First-principles data

1. VSi₂ (vanadium silicide) (space group No. 70), (100) plane strained biaxially by -1.5%, remaining dimensions unchanged: SevenNet-l3i5 (machine-learned potential) minimum optical phonon frequency ω_min at the Γ point (imaginary modes negative) 158.4 1/cm
2. intermetallic Zr₆WPt (space group No. 139), uniaxial strain ∥ [110]: -2.4%: hybrid DFT (HSE06) V/N 20.5 Å3/atom
3. Al₃AsSb₂ (space group No. 156), under an applied pressure of 1 GPa: hybrid DFT (HSE06) calculated lowest direct band-gap energy E_dir 1.153 eV
4. chalcopyrite CuGaTe₂ (space group No. 122), ε = +1.5% along [001], all other strain components zero: hybrid DFT (HSE06) calculated lowest direct band-gap energy E_dir 1.269 eV, energy relative to the unstrained structure 1.469 meV atom⁻¹, uniaxial normal stress (compression negative) 1.119 GPa [observed: unstrained CuGaTe2 (I-42d): band gap = 1.24 eV (at about 300 K)]
5. dehydroxylated pyrophyllite (Al₂O₁₁Si₄), uniaxial strain ∥ [010]: -0.75%: rVV10 (remark: without LO-TO splitting) highest optical phonon frequency at Γ 1081 1/cm
6. WSb₂ (tungsten antimonide) (space group No. 140): hybrid DFT (HSE06) D(E) averaged from about 0.4 eV below to about 0.4 eV above E_F 0.504 states/eV per atom
7. GeMoO₈Y₂ (space group No. 82): DFT (PBEsol) calculated bandgap 2.48 eV
8. AgO₄Se (space group No. 2), at the lattice parameters of AgSO₄: revTPSS D(E) averaged from about 0.4 eV below to about 0.4 eV above E_F 0.346 states/eV per atom